We ran DFT (r2SCAN) on ordered Cd0.2Hg0.8Te (F222) and found that its a-axis length is 6.572 Å, its lattice constant b is 6.576 Å and its lattice parameter c is 32.82 Å. We ran DFT (PBE) on Cr at the Zn position (Cr_Zn) in ZnHfF6 (Fm-3m) (1 of 4 replaced) and found that its a-axis length is 8.161 Å, its average of the 6 shortest interatomic distances from the doping site is 2.072 Å and its relative change in volume per atom is 0.994 %. We ran DFT (r2SCAN) on Al substituting for Zn (next to 1 Se and 3 Te) in Zn2SeTe (P3m1) (5.56% Al) and found that its a-axis length is 4.187 Å, its lattice parameter c is 6.829 Å, its average of the 4 shortest interatomic distances from the doping site is 2.560 Å and its relative change in volume per atom is 1.054 %. We ran DFT (PBEsol) on CaIn2P2 (P6_3/mmc) and found that its a-axis length is 4.015 Å, its lattice parameter c is 17.28 Å, its ρ is 4.566 g/cc, its average distance from each atom to its closest neighbor is 2.662 Å and its minimum interatomic distance is 2.600 Å. In the lab, CaIn2P2 (P63/mmc) shows a = 4.022, c = 17.408 Å (single crystal, 90 K, single-crystal X-ray diffraction). When ordered Sn0.25Si0.75O2 (P2/m) is calculated with DFT (PBE), the a-axis length is 4.351 Å, the lattice constant b is 2.833 Å, the lattice parameter c is 8.854 Å, the ρ is 5.035 g/cc, the average distance from each atom to its closest neighbor is 1.828 Å and the mean Sn–neighbor distance (6 nearest neighbors) is 2.037 Å. When InGaAl2P4 (R3m) is calculated with DFT (PBEsol), the a-axis length is 3.931 Å and the lattice parameter c is 38.64 Å. When Zr at the Y position (Zr_Y) in elpasolite Rb2NaYF6 (1 of 4 replaced) is calculated with DFT (r2SCAN), the a-axis length is 8.794 Å and the average of the 6 shortest interatomic distances from the doping site is 2.121 Å. When In3Ga3PAs5 (P3m1) is calculated with DFT (PBE), the a-axis length is 4.182 Å and the lattice parameter c is 20.73 Å.